formula; symmetry; system; functional; remark; result; measured
Ti4AlSi3; I4/mmm; -; SCAN; -; N(E) within ~0.2 eV of EF 0.501 states/eV per atom; -
rock salt BaO; -; -; PET-MAD-S 1.6 (machine-learned potential); -; K0 74 GPa; bulk modulus = 72 GPa (powder)
monoclinic WMo3S4Te4; Pm; biaxially strained by +3% in the (001) plane; rev-vdW-DF2; -; "longest center-to-vertex distance in the Mo coordination polyhedron 2.751 Å; relative change in the (001) interplanar spacing -1.412 %"; -
cubic Fe3Ni; Pm-3m; same cell size and shape as Fe3Pt; PBEsol; -; "N(E) within ~0.2 eV of EF 1.205 states/eV per atom; Fermi-surface average of vF 2.560 10⁵ m/s; spin polarization near the Fermi level -75.16 %; elastic modulus C11 99.66 GPa; elastic modulus C12 120.4 GPa; elastic modulus C44 37.18 GPa"; -
tetragonal NaCuS; P4/nmm; same cell size and shape as NaCuSe; HSE06; -; computed Eg 1.23 eV; -
rhombohedral B5P3As2; R3m; biaxially strained by +1% in the (0001) plane; SCAN; -; "direction-averaged hole mass mh (harmonic mean) 0.274 m_e; strain energy per atom 3.093 meV per atom; average in-plane stress (tensile positive) 4.079 GPa"; -
tetragonal MnNiBr4; P4/nbm; -; optB86b-vdW; -; "N(E) within ~0.4 eV of EF 0.543 states/eV per atom; spin polarization near the Fermi level 90.97 %; maximum site-projected spin moment 4.307 Bohr magnetons"; -
Bi; Im-3m; -; PBE+D3(BJ); -; N(E) within ~0.4 eV of EF 0.680 states/eV per atom; -
trigonal ordered ZnS0.5Se0.5; P3m1; (0001) plane strained biaxially by +1.6%, remaining dimensions unchanged; r2SCAN; -; "avg. NN distance rNN 2.393 Å; smallest first-neighbour distance of selenium 2.446 Å; longest center-to-vertex distance in the Se coordination polyhedron 2.474 Å"; -
trigonal Al3B3N4Sb2; P3m1; -; PET-OMat-S (machine-learned potential); doubtful: it includes the strain energy of another functional's geometry; formation energy 0.05 eV per atom; -
monoclinic ordered Sn0.25Ge0.75Se; C2/m; -; WC; -; volume per atom 23.4 Å³/atom; -
wurtzite ZnS; P63mc; +1.5% uniaxial strain along [0001]; PBEsol; -; average lateral strain -0.363 %; -